When CsSCN (Pnma) is measured, the volume is 26.31 Å³/atom (diffraction). CsSCN (caesium thiocyanate) in Pnma was studied in HSE06, where its volume per atom equals 28.1 Å³/atom.